tetragonal SrIrRhB2 [I-4m2]; HSE12s; lowest zone-centre optic mode frequency (negative when imaginary) 95.89 cm⁻¹
rhombohedral HfSn3S5Se3 [R3m]; HSE; density 5.175 g/cm^3; mean distance to the closest neighbouring atom 2.585 Å; lattice parameter a 7.491 Å; c lattice constant 18.46 Å; average of the 6 shortest interatomic distances from the Hf site 2.634 Å
monoclinic Zn3SbI3 [Pm]; r2SCAN+D3(BJ)-ATM; volume per atom 33.5 Å3/atom
PbVO2H [P4/mmm]; GGA-PBEsol (remark: not the ground state; doubtful); bulk elastic modulus 130 GPa
tetragonal MgAl2Se4 [I-4]; PET-MAD-S 1.6 (machine-learned potential); single-crystal elastic constant C44 33.63 GPa; Poisson's ratio (Hill) 0.260; longitudinal wave velocity of the polycrystalline aggregate 4.289 km/s; transverse acoustic velocity v_T in polycrystalline form 2.444 km/s; Debye temperature from elastic wave velocities 274.9 K
Zn2GeSiBiSb3 [P1]; r2SCAN+SOC (remark: doubtful: it includes the strain energy of another functional's geometry); E_f 0.02 eV/atom
Ti2IrGe5 [C222]; PET-OMat-S (machine-learned potential); E_f -0.28 eV/atom
monoclinic Ge2SSe3 [Cm], (001) biaxial strain, ε = -2.4%; HSE06+D3(BJ); computed minimum direct energy gap 2.067 eV; energy difference ΔE with respect to the unstrained lattice 7.072 meV per atom; mean in-plane normal stress in the tension-positive convention -1.832 GPa
tetragonal W2Ni [I4/mcm]; DFT-LDA (remark: doubtful: it includes the strain energy of another functional's geometry); E_f 0.05 eV/atom
tetragonal KNa2VO4 [I-42m], under 5 GPa pressure; GGA-PBEsol; volume per atom 13.6 Å3/atom
orthorhombic Hf2Sn [Cmmm], +2% equibiaxial strain in (100), other strain components zero; HSEsol; computed electronic band gap 0.00 eV
tetragonal Mg3Cu2In [P4/mmm], (001) biaxial strain, ε = -0.75%; GGA-PBEsol; average DOS within approximately ±0.2 eV of the Fermi level 0.299 states/eV per atom
Y2Si2Se7 [C2/m]; SevenNet-l3i5 (machine-learned potential); bulk elastic modulus 39 GPa
hexagonal Ag4CuAl5 [P-6m2]; MACE-MPA-0 (machine-learned potential) (remark: without LO-TO splitting); highest Γ-point phonon frequency 271 cm⁻¹
monoclinic SnO2 [Cc]; HSE; E_f -1.30 eV/atom [experiment: SnO2 (tetragonal, P42/mnm): formation enthalpy = -577.63 kJ/mol, or -1.9956 eV/atom (298 K)]
trigonal In3GaP4 [P3m1]; r²SCAN; computed electronic band gap 0.87 eV [experiment: In0.75Ga0.25P (P63mc): band gap = 1.6 eV (nanostructure, 10 K, photoluminescence assigned to band-to-band emission)]